DFT results

Compound  Symmetry  System  Functional  Remark  Result  lab value
CaAuAl4Ge2  R-3m  -  r²SCAN+rVV10+SOC  -  electronic DOS in a window of about ±0.2 eV centered on the Fermi energy 0.159 states/eV per atom  -
AgCuIn  I4mm, #107  biaxially strained by -1.5% in the (100) plane  HSE06  -  electronic DOS in a window of about ±0.2 eV centered on the Fermi energy 0.209 states/eV per atom; mean carrier speed at the Fermi energy 13.47 10⁵ m/s; energy relative to the unstrained structure 1.694 meV/atom; average in-plane normal stress (+ tensile, − compressive) -1.321 GPa  -
CaScAs  P4/nmm, #129  -  WC  -  electronic DOS in a window of about ±0.2 eV centered on the Fermi energy 1.001 states/eV per atom  -
HfTiSi  P4/nmm, #129  -  HISS  -  electronic DOS in a window of about ±0.2 eV centered on the Fermi energy 0.581 states/eV per atom  -
LaCu2Ge2  I4/mmm  -  HSE06  -  electronic DOS in a window of about ±0.2 eV centered on the Fermi energy 0.223 states/eV per atom  -
Au3Cu  Pm-3m, #221  +3.6% [110]/[001] shear strain  MS2  doubtful: the k-mesh, or the interpolation on it, may be too coarse  electronic DOS in a window of about ±0.2 eV centered on the Fermi energy 0.296 states/eV per atom; mean carrier speed at the Fermi energy 8.659 10⁵ m/s  -
Ti2RuCu  Fm-3m, #225  -  BEEF-vdW  -  electronic DOS in a window of about ±0.2 eV centered on the Fermi energy 0.857 states/eV per atom; mean carrier speed at the Fermi energy 2.937 10⁵ m/s; modulus of rigidity (Hill average) 41.65 GPa; modulus of elasticity (Hill average) 115.2 GPa; elastic constant C11 187.3 GPa; elastic constant C12 152.4 GPa  -
LaPtSn  P-6m2, #187  (11-20) in-plane biaxial strain of -3.6%, no out-of-plane cell relaxation  WC  -  electronic DOS in a window of about ±0.2 eV centered on the Fermi energy 0.528 states/eV per atom; mean carrier speed at the Fermi energy 4.260 10⁵ m/s  -
RuCu  Amm2, #38  -  r2SCAN  -  electronic DOS in a window of about ±0.2 eV centered on the Fermi energy 0.913 states/eV per atom; unscreened plasma energy averaged over polarisation directions 3.685 eV; direction-averaged resistivity scaling figure of merit (ρ0λ) 10.37 10⁻¹⁶ Ω m²  -
Y3PdZn2  P4/mmm, #123  -  HSE06  -  electronic DOS in a window of about ±0.2 eV centered on the Fermi energy 0.522 states/eV per atom; modulus of rigidity (Hill average) 35.50 GPa; modulus of elasticity (Hill average) 90.86 GPa; elastic constant C11 113.5 GPa; elastic constant C12 51.12 GPa; elastic constant C13 47.14 GPa  -
Cu2NiO2  R-3m, #166  -  rev-vdW-DF2  -  electronic DOS in a window of about ±0.2 eV centered on the Fermi energy 0.462 states/eV per atom; spin polarization P close to the Fermi level 62.52 %; maximum atom-resolved spin moment 0.827 μB  -
TiRhP  P-62m, #189  -  PBEsol  -  electronic DOS in a window of about ±0.2 eV centered on the Fermi energy 0.550 states/eV per atom; modulus of rigidity (Hill average) 107.0 GPa; modulus of elasticity (Hill average) 277.1 GPa; elastic constant C11 378.3 GPa; elastic constant C12 159.6 GPa; elastic constant C13 156.9 GPa  -
Sc2HfN  Immm  +2.4% biaxial strain in the (001) plane, other dimensions held  PBEsol  -  electronic DOS in a window of about ±0.2 eV centered on the Fermi energy 0.848 states/eV per atom; mean carrier speed at the Fermi energy 2.686 10⁵ m/s; energy relative to the unstrained structure 18.80 meV/atom; average in-plane normal stress (+ tensile, − compressive) 6.711 GPa  -
Pd2Ni  I4/mmm  -  OFR2  -  electronic DOS in a window of about ±0.2 eV centered on the Fermi energy 1.153 states/eV per atom; mean carrier speed at the Fermi energy 3.378 10⁵ m/s; spin polarization P close to the Fermi level -70.54 %; maximum atom-resolved spin moment 0.927 μB  -
BaPdAgCd  R3m, #160  constrained to the BaPdAgIn lattice  HISS+SOC  -  electronic DOS in a window of about ±0.2 eV centered on the Fermi energy 0.408 states/eV per atom; mean carrier speed at the Fermi energy 6.557 10⁵ m/s  -
SrMoIr  P4/nmm, #129  -  LDA  -  electronic DOS in a window of about ±0.2 eV centered on the Fermi energy 0.835 states/eV per atom  -
Zr2Zn2GaSn  P-6m2, #187  constrained to the Zr2Zn2GaAl lattice  HSE06  -  electronic DOS in a window of about ±0.2 eV centered on the Fermi energy 0.218 states/eV per atom  -
Sc2HfInC  P4/mmm, #123  -  HSE06  -  electronic DOS in a window of about ±0.2 eV centered on the Fermi energy 0.323 states/eV per atom; modulus of rigidity (Hill average) 99.95 GPa; modulus of elasticity (Hill average) 235.3 GPa; elastic constant C11 251.2 GPa; elastic constant C12 45.98 GPa; elastic constant C13 48.83 GPa  -
Lu2AgSn  Fm-3m, #225  constrained to the Y2AgSn lattice  SCAN  -  electronic DOS in a window of about ±0.2 eV centered on the Fermi energy 0.839 states/eV per atom; mean carrier speed at the Fermi energy 4.086 10⁵ m/s  -
trigonal BaSi2  P-3m1, #164  ε = +2.4% along [0001], all other strain components zero  WC  -  electronic DOS in a window of about ±0.2 eV centered on the Fermi energy 0.343 states/eV per atom; mean carrier speed at the Fermi energy 5.742 10⁵ m/s; uniaxial tensile stress (negative in compression) 1.642 GPa  -
Ru2ZnP  P4/mmm, #123  -  PBEsol  -  electronic DOS in a window of about ±0.2 eV centered on the Fermi energy 0.667 states/eV per atom; mean carrier speed at the Fermi energy 3.731 10⁵ m/s; unscreened plasma energy averaged over polarisation directions 6.489 eV; ħω_p,ab 6.786 eV; free-carrier plasma energy in the c direction 5.850 eV; direction-averaged resistivity scaling figure of merit (ρ0λ) 7.804 10⁻¹⁶ Ω m²  -
Mo2P3  P-6m2  +2.25% biaxial strain in the (0001) plane, other dimensions held  r2SCAN  -  electronic DOS in a window of about ±0.2 eV centered on the Fermi energy 0.201 states/eV per atom; energy relative to the unstrained structure 16.80 meV/atom; average in-plane normal stress (+ tensile, − compressive) 7.245 GPa  -
β-Pt2Si  -  -  AM05  -  electronic DOS in a window of about ±0.2 eV centered on the Fermi energy 0.190 states/eV per atom  -
SrMgAg2Si2  P-3m1  -  r2SCAN  -  electronic DOS in a window of about ±0.2 eV centered on the Fermi energy 0.395 states/eV per atom; unscreened plasma energy averaged over polarisation directions 4.719 eV; ħω_p,ab 5.022 eV; free-carrier plasma energy in the c direction 4.044 eV; direction-averaged resistivity scaling figure of merit (ρ0λ) 15.60 10⁻¹⁶ Ω m²; bulk resistivity × MFP, basal plane 14.20 10⁻¹⁶ Ω m²  -
ZrGa2  P6/mmm, #191  -  LDA  -  electronic DOS in a window of about ±0.2 eV centered on the Fermi energy 0.177 states/eV per atom  -
Rh2PtGa  P4/mmm, #123  constrained to the Rh2PtSn lattice  HSE06  -  electronic DOS in a window of about ±0.2 eV centered on the Fermi energy 0.525 states/eV per atom; mean carrier speed at the Fermi energy 5.773 10⁵ m/s  -
Cu2GaSi  P4/mmm, #123  constrained to the Ni2GaSi lattice  SCAN+rVV10  -  electronic DOS in a window of about ±0.2 eV centered on the Fermi energy 0.363 states/eV per atom  -
W  -  -  r2SCAN  -  electronic DOS in a window of about ±0.2 eV centered on the Fermi energy 0.399 states/eV per atom; mean carrier speed at the Fermi energy 8.564 10⁵ m/s; unscreened plasma energy averaged over polarisation directions 7.504 eV; direction-averaged resistivity scaling figure of merit (ρ0λ) 8.898 10⁻¹⁶ Ω m²  plasma energy 6.41 eV (Drude fit by eye to infrared optical constants); W (Im-3m): product of resistivity and mean free path 10.1 10⁻¹⁶ Ω m² (film, by Fuchs' model, Fuchs-Sondheimer fit of resistivity against thickness)
CuSnAs2  I-42d, #122  -  HSE06  -  electronic DOS in a window of about ±0.2 eV centered on the Fermi energy 0.460 states/eV per atom  -
NbTa4Mo  P3m1, #156  -  rMS-RPBEl  -  electronic DOS in a window of about ±0.2 eV centered on the Fermi energy 1.113 states/eV per atom  -
Pd3Zn  Pm-3m  +1.5% biaxial strain in the (001) plane  HSE06  -  electronic DOS in a window of about ±0.2 eV centered on the Fermi energy 0.726 states/eV per atom; mean carrier speed at the Fermi energy 4.520 10⁵ m/s; energy relative to the unstrained structure -1.109 meV/atom; average in-plane normal stress (+ tensile, − compressive) -0.400 GPa  -
YCuBC  P4/nmm, #129  -  r²SCAN+SOC  -  electronic DOS in a window of about ±0.2 eV centered on the Fermi energy 0.251 states/eV per atom  -